DFT results

LiTaTeO6 (space group R3)
functional: hybrid DFT (HSE06)
calculated minimum direct band gap: 4.67 eV
calculated Eg (with SOC): 4.36 eV

CuPtSr2 (space group R3m, rhombohedral)
functional: Ziman's formula (on r²SCAN's electron-phonon coupling, with PBEsol's spin-orbit correction)
d ln ρe-ph/dT at T = 300 K (r2SCAN, SOC-corrected where applicable): 0.346 % per K

AlFeSc (space group Cmcm, orthorhombic)
functional: DFT (r2SCAN)
net spin moment: 0.53 μB per atom

sodium monophosphide (space group P212121, orthorhombic)
functional: strained cells' stresses (r²SCAN)
AMSET input longitudinal modulus: 50 GPa

Ga2MgS2Se2 (space group R-3m, rhombohedral)
functional: r²SCAN+rVV10
volume: 22.5 A^3/atom

CaNbO6SrTi (space group F-43m, cubic)
functional: DFT (r2SCAN)
current spin polarization (I_maj − I_min)/(I_maj + I_min): 0.00 %
minimum plasma frequency over all directions: 3.62 eV
largest principal plasma frequency: 3.62 eV
ρλ figure of merit: 20.1 10⁻¹⁶ Ω m²
best-axis ρλ product: 20.1 10⁻¹⁶ Ω m²
ρλ along the worst axis: 20.1 10⁻¹⁶ Ω m²

ZrOsSi (space group Pnma), (112) surface
functional: DFT (r2SCAN)
surface energy: 2.27 J m-2

AsPSiZn (space group Cc, monoclinic)
functional: hybrid DFT (HSE06)
p-type Fermi surface complexity factor calculated with the HSE06 hybrid functional: 1.0
mh* in the lightest direction (HSE06): 0.23 m₀
largest eigenvalue of the HSE06 hole effective mass tensor: 0.67 m₀
min[E_VB1(k) − E_VB2(k)] for the top two valence bands near the VBM (HSE06): 0.10 eV
assured valence-band Fermi surface complexity factor Nv*K* from HSE06: 1.0
assured m*_DOS,h (HSE06): 0.38 m₀

Al2Mn3O12Si3 (space group Ia-3d, cubic)
functional: harmonic phonons (r²SCAN+U, with PBEsol+U's Born charges)
square root of the one-axis MSD of oxygen atoms at 298 K calculated with r²SCAN+U: 0.07 Å
average phonon frequency of O (r2SCAN+U): 512 1/cm

tricalcium aluminate (space group R3c, rhombohedral)
functional: hybrid DFT (HSE06)
volume: 13.5 A^3/atom
experiment: Ca3Al2O6 (Pm-3m): volume 13.43 Å³/atom (diffraction)

PdPr2Si3 (space group P6/mmm, hexagonal)
functional: DFT (r2SCAN)
remark: 4f moments left out
net spin moment: 0.00 μB per atom

NiO6TeTi (space group P312, trigonal)
functional: r²SCAN+U
net spin moment: 0.00 μB per atom

AlAu2Pd2 (space group I4/mmm, tetragonal)
functional: DFT (r2SCAN)
density: 13.48 g/cm³
energy above the convex hull of competing phases: -2 meV atom⁻¹
cohesive energy per atom: 4.24 eV per atom
total DOS at the Fermi energy: 0.29 per eV per atom

Cu6GdNaO8 (space group Pm-3, cubic)
functional: Boltzmann equation in r²SCAN+U
mean phonon Γ/ω (r2SCAN+U, 300 K): 1.4 %

BV2 (332) (space group I4/mcm, tetragonal)
functional: DFT (r2SCAN)
surface energy: 3.61 J m-2

Ag3Hg2In3Te8 (space group P-4, tetragonal)
functional: r²SCAN+rVV10
rigidity modulus: 13 GPa
elastic modulus: 37 GPa

TiNiGa (space group P-62m)
functional: DFT (PBEsol)
density: 7.27 g/cm³
energy above the convex hull of competing phases: -35 meV atom⁻¹
total DOS at the Fermi energy: 0.69 per eV per atom

inverse perovskite InNTi3
functional: DFT (r2SCAN)
net spin moment: 0.00 μB per atom

Au6InLi2 (space group P42/mnm, tetragonal)
functional: r²SCAN, with independent particles
imaginary refractive index k of the film at 365 nm: 2.24
optical constant n of the film at a wavelength of 365 nm: 1.56

AgInTe4Zn2 (space group I-42m, tetragonal)
functional: DD-r²SCANH with spin-orbit coupling
calculated energy gap: 1.42 eV

CaPr2Si2 (space group P4/mbm, tetragonal)
functional: DFT (r2SCAN)
volume: 26.7 A^3/atom

AsBi3Te6 (space group R3m, rhombohedral)
functional: an independent-particle absorption spectrum (r²SCAN, shifted to HSE06's gap)
calculated energy of the absorption threshold above the fundamental gap: 0.18 eV
Δn at 589 nm: 0.124
index of refraction n for 589 nm light: 6.82

Ca2CeO4 (space group Pbam), (111) surface
functional: DFT (r2SCAN)
surface energy: 0.97 J m-2

Cs2ZnTiS4 (space group Fddd)
functional: HSEsol, of the electrons alone, at long wavelengths
n_max − n_min: 0.241
refractive index: 1.920